{"compound": "hexagonal ScNbSb2Cl2", "space_group": "P-6m2, no. 187", "method": "PBE+D3(BJ)", "calculated electronic band gap [eV]": 0.0}
{"compound": "rhombohedral PdAuAgBi", "space_group": "R-3m, no. 166", "system": "at p = 5 GPa", "method": "DFT-PBE", "calculated electronic band gap [eV]": 0.0}
{"compound": "tetragonal ordered Sr0.5Ba0.5HfO3", "space_group": "P4/mmm, no. 123", "system": "(110) in-plane biaxial strain of -0.8%", "method": "PBE0@PBE", "calculated electronic band gap [eV]": 6.1}
{"compound": "monoclinic Nb2W5", "space_group": "C2/m, no. 12", "system": "(010) in-plane biaxial strain of -1%", "method": "DFT-PBE", "calculated electronic band gap [eV]": 0.0}
{"compound": "PbBr2", "space_group": "P42/mnm", "method": "RPBE", "calculated electronic band gap [eV]": 2.6, "measured": "PbBr2 (Pnma): band gap = 4.1 eV (8 K, two-photon excitation spectroscopy)"}
{"compound": "cubic Na2YAuCl6", "space_group": "Fm-3m, no. 225", "method": "DFT-HSE06", "calculated electronic band gap [eV]": 3.3}
{"compound": "h-boron nitride", "system": "[11-20] axis strained uniaxially by +3%", "method": "LDA (VWN)", "calculated electronic band gap [eV]": 3.3, "measured": "unstrained BN (hexagonal, P63/mmc): band gap = 5.9 eV (direct)"}
{"compound": "spinel sodium wolframate", "method": "HSE06@PBE", "calculated electronic band gap [eV]": 6.7}
{"compound": "trigonal ordered In0.5Al0.5P0.5Sb0.5", "space_group": "P3m1, no. 156", "system": "(11-20) in-plane biaxial strain of -2%", "method": "DFT-r2SCAN", "calculated electronic band gap [eV]": 0.0}
{"compound": "trigonal HfSnS2Se2", "space_group": "P3m1, no. 156", "method": "PBEsol0", "calculated electronic band gap [eV]": 2.0}
{"compound": "CdZnSSe", "space_group": "Pmm2", "system": "+2.4% uniaxial strain along [010]", "method": "DFT-PBE", "calculated electronic band gap [eV]": 0.9, "measured": "Cd0.5Zn0.5S0.5Se0.5 (wurtzite, P63mc): band gap = 2.43 eV (film, 300 K, optical transmission)"}
{"compound": "monoclinic Ga2AlPAs2", "space_group": "Cm, no. 8", "system": "(001)-plane biaxial strain: +2%, cell clamped out of plane", "method": "HSE06@PBE", "calculated electronic band gap [eV]": 1.7}
{"compound": "rhombohedral lithium hexafluoroarsenate(V) (LiAsF6)", "space_group": "R-3, no. 148", "system": "[11-20] axis strained uniaxially by -3%", "method": "PBE0@PBE", "calculated electronic band gap [eV]": 8.4}
{"compound": "orthorhombic VW3", "space_group": "Cmmm, no. 65", "system": "(001) in-plane biaxial strain of -0.5%", "method": "WC", "calculated electronic band gap [eV]": 0.0}
{"compound": "monoclinic ordered In0.8Al0.2P0.2As0.8", "space_group": "Cm, no. 8", "method": "DFT-PBEsol", "remark": "doubtful: the gap is so narrow that the bands may be crossed or inverted", "calculated electronic band gap [eV]": 0.1}
{"compound": "hexagonal Co4InTl", "space_group": "P-6m2, no. 187", "method": "AM05", "calculated electronic band gap [eV]": 0.0}
{"compound": "monoclinic BT2 (BaTi2O5)", "space_group": "C2, no. 5", "method": "DFT-PBEsol", "calculated electronic band gap [eV]": 2.1, "measured": "band gap = 3.4 eV (single crystal, optical absorption edge)"}
{"compound": "cassiterite (tin(IV) oxide)", "system": "[001] axis strained uniaxially by -3%", "method": "PBE0@PBE", "calculated electronic band gap [eV]": 3.6, "measured": "unstrained SnO2 (P42/mnm): band gap = 3.5 eV (approximate)"}
{"compound": "rock-salt lead monotelluride", "space_group": "Fm-3m, no. 225", "system": "at p = 1.5 GPa", "method": "DFT-r2SCAN", "calculated electronic band gap [eV]": 1.0, "measured": "PbTe (Fm-3m) at ambient pressure: band gap = 0.32 eV (298 K)"}
{"compound": "hexagonal ReSTe", "space_group": "P-6m2, no. 187", "system": "at p = 6 GPa", "method": "DFT (LDA)", "calculated electronic band gap [eV]": 0.0}
{"compound": "Ba2SnPbO6", "space_group": "Fm-3m", "method": "DFT-r2SCAN", "remark": "doubtful", "calculated electronic band gap [eV]": 0.0}
{"compound": "KLiTe2", "space_group": "P63/mmc", "system": "at 1.5 GPa", "method": "DFT-PBE", "calculated electronic band gap [eV]": 0.0}
{"compound": "trigonal V6AsN2", "space_group": "P312, no. 149", "system": "with the lattice vectors of V6PN2", "method": "PW91", "calculated electronic band gap [eV]": 0.0}
{"compound": "rhombohedral Hf3Si4C3Ge4", "space_group": "R3m, no. 160", "method": "DFT-PBEsol", "calculated electronic band gap [eV]": 0.0}
{"compound": "Pd3NiGe2Si2", "space_group": "Pm", "method": "AM05", "calculated electronic band gap [eV]": 0.0}
{"compound": "trigonal ordered Mg0.5Zn2.5PbTe4", "space_group": "P3m1, no. 156", "system": "with the lattice vectors of MgCd2Zn5Te8", "method": "DFT-PBE", "calculated electronic band gap [eV]": 0.5}
{"compound": "monoclinic Cu6SnMoS8", "space_group": "Pm, no. 6", "method": "PBE0", "calculated electronic band gap [eV]": 1.3}
{"compound": "sinoite (disilicon dinitride oxide)", "system": "(010) in-plane biaxial strain of -1%", "method": "DFT-HSE06", "calculated electronic band gap [eV]": 6.8}
{"compound": "HfSi3O8", "space_group": "Fmm2", "system": "at 1.5 GPa", "method": "HSE06@PBE", "calculated electronic band gap [eV]": 6.5}
{"compound": "wurtzite aluminium antimonide", "system": "(0001) in-plane biaxial strain of +2.4%", "method": "HSE06@PBE", "calculated electronic band gap [eV]": 1.1, "measured": "unstrained AlSb (sphalerite, F-43m): band gap = 1.6 eV (298 K)"}
{"compound": "cubic SnZrO3", "space_group": "Pm-3m, no. 221", "method": "RPBE", "calculated electronic band gap [eV]": 1.8}
{"compound": "Sn2Si4C5Ge", "space_group": "P3m1", "system": "+1% biaxial strain in the (0001) plane", "method": "rev-vdW-DF2", "calculated electronic band gap [eV]": 0.0}